Computed values

RuSF (space group P3m1) / DFT-HSE06 (remark: doubtful) / calculated band gap 0.28 eV
CaRuCoAs2 (space group I-4m2) / DFT-HSE06 (remark: doubtful: it relaxed to a cell whose proportions differ from the given one's by over 8%) / calculated band gap 0.00 eV
W3Zn2CdGa6 (space group Fmmm) / DFT-HSE06 / calculated band gap 0.00 eV
BiSeBr (bismuth selenide bromide) (space group P2_1/m) / rVV10 / calculated band gap 1.09 eV [measured: BiSeBr (Pnma): optical gap = 1.54 eV (light polarised E perpendicular to c)]
Cs2TlInBr4 (space group P2/m) / mTASK / calculated band gap 5.07 eV
Ti2RuRh (space group Fm-3m) / M06-SX / calculated band gap 0.00 eV
Ba3PtO4 (space group I4/mmm) / r2SCAN+SOC / calculated band gap 1.98 eV
HfZr2N (space group C2) / DFT-HSE06 / calculated band gap 0.00 eV
α-tin(II) sulfide, at 4.5 GPa / r2SCAN-L / calculated band gap 0.71 eV [measured: SnS (Pnma) at ambient pressure: band gap = 1.01 eV (powder, diffuse reflectance spectroscopy)]
ScTa3 (space group P6_3/mmc) / DFT-HSE06 / calculated band gap 0.00 eV
LiBeP (space group R-3m) / GW (G0W0@PBEsol) / calculated band gap 1.84 eV
ScTiIn (space group Cmcm) / HISS / calculated band gap 0.00 eV
NbCr2C2 (space group R-3m), +1.5% uniaxial strain along [1-100] / DFT-r2SCAN / calculated band gap 0.00 eV
SiSn (space group P6_3mc), +2% biaxial strain in the (0001) plane / LAK / calculated band gap 0.60 eV
orthorhombic Cu2GeSe3 (space group Imm2), -1% biaxial strain in the (010) plane / DFT (LDA) / calculated band gap 0.00 eV [measured: unstrained Cu2GeSe3 (Imm2): band gap = 0.8 eV]
CaS2O6 (space group R3) / HSE06+D3(BJ) / calculated band gap 7.23 eV